Simulation summary

We ran B3LYP on NaGe3P3 in Pmc21 and found that its calculated band gap is 2.28 eV. When NaGe3P3 (Pmc21) is measured, the band gap is 2.06 eV (powder, diffuse reflectance).